Computed values

HSE06+D3(BJ) run on rhombohedral LaH2Br (space group R-3m), in the unit cell of LaH2I finished: theoretical minimum direct energy gap = 3.507 eV, hole effective mass mh* harmonically averaged over directions = 0.490 mₑ
HSE06 run on monoclinic In2Zr2Se3S3 (space group Pm), +1% (001) biaxial strain finished: mean atomic volume = 25.0 Å3/atom
r²SCAN+D3(BJ) run on C18H4Cl4N4S4 (space group P-1) finished: mean atomic volume = 13.5 Å3/atom; vs expt.: volume = 13.47 Å³/atom (93 K, diffraction)
HSE06 run on orthorhombic TiVO4 (space group Pmc2_1), in the unit cell of NbVO4 finished: magnetization M = 0.17 μB/atom
LDA run on trigonal Pt5S8Se2 (space group P-3m1), uniaxial strain ∥ [1-100]: +3% finished: theoretical Eg = 0.19 eV
r²SCAN+rVV10 run on IrPbTe4 (space group P2/m) finished: Debye temperature from elastic constants = 196.8 K
PET-OMat-S (machine-learned potential) run on trigonal Ni7Cu2 (space group P-31m) (remark: without LO-TO splitting) finished: top zone-centre optical mode = 266 cm-1
LDA run on trigonal CoNiW2P4 (space group P-3m1), shear strain of +3% between the [0001] and [1-100] directions finished: theoretical Eg = 0.00 eV